Calculations on YRhSi₃ (I4mm, no. 107) with PBEsol yield a density of 5.53 g/cm³ and a states at Fermi level of 0.31 per eV per atom.
Calculations on CsLiMoO₄ (I-4, no. 82) with r²SCAN yield an electronic permittivity of 2.58. When CsLiMoO4 (F-43m) is measured, the electronic permittivity is 2.47 (from refractive indices by prism coupling, on a single crystal).
With r²SCAN, we obtain for CoRu₂Ga₃Ge₂ (P-1, no. 2) a volume of 14.5 Å³/atom.
Calculations on Rb₂Au₃Bi (R3m, no. 160) with r2SCAN+rVV10 yield a net magnetic moment of 0.00 μB/atom.
With r²SCAN, we obtain for C15 YIr₂ a volume of 17.9 Å³/atom. In the lab, it shows a volume of 17.75 Å³/atom (diffraction).
Calculations on Na₃Ge₃AsP₂ (P3m1, no. 156) with r²SCAN yield a hole mass in the heaviest direction of 2.82 mₑ, a holes' distance to the next band at their edge of 1.07 eV and a complexity factor of the holes of 21.4.
Calculations on BaMg₂Cd₂ (I4/mmm, no. 139) (wavelength: 300, thickness: 10) with PBEsol, for the best-conducting or the mean polarisation yield an energy of the lowest plasmon for the best-conducting or the mean polarisation of 8.18 eV.
With r²SCAN, we obtain for tetradymite (Bi₂Te₂S) a density of 7.03 g/cm³, an energy above competing phases of -10 meV/atom and a cohesive energy of 2.74 eV/atom. As measured, it has a density of 7.3 g/cm³ (tetradymite, natural mineral).
With HSE06, we obtain for TaO₂F (Pmma, no. 51) a static dielectric constant of 32.8. Experimentally, TaO2F (alloy, Pm-3m) has a static permittivity of 60 (film, impedance analyser).
Calculations on CaHfMnH₆ (F-43m, no. 216) with r²SCAN yield a volume of 8.2 Å³/atom.
Calculations on LiICl₄ (P-1, no. 2) with r2SCAN+D4 yield a calculated band gap of 2.06 eV.
Calculations on Ti₂O₃F (Amm2, no. 38) with r2SCAN+rVV10 yield a largest atomic moment of 0.49 μB, a magnetisation of 0.18 T, a size of the spin polarisation at Fermi level of 100 % and a lead of parallel spins over the best other order of 17 meV per magnetic atom.